{"compound": "Mo₅W₃", "space_group": "#35", "system": "uniaxial [100] strain of +3.6%", "method": "r2SCAN meta-GGA", "volume [Å³/atom]": 16}
{"compound": "Pd₂CaP₂", "space_group": "#139", "method": "GGA-PBE", "volume [Å³/atom]": 17}
{"compound": "Sn₃SiGe₄", "space_group": "#156", "method": "GFN1-xTB (tight binding)", "volume [Å³/atom]": 27}
{"compound": "Pd₂Si (palladium silicide)", "space_group": "#194", "system": "P = 3 GPa", "method": "MACE-MPA-0 (machine-learned potential)", "volume [Å³/atom]": 14, "experiment": "Pd2Si (P-62m) at ambient pressure: volume = 13.94 Å³/atom (diffraction)"}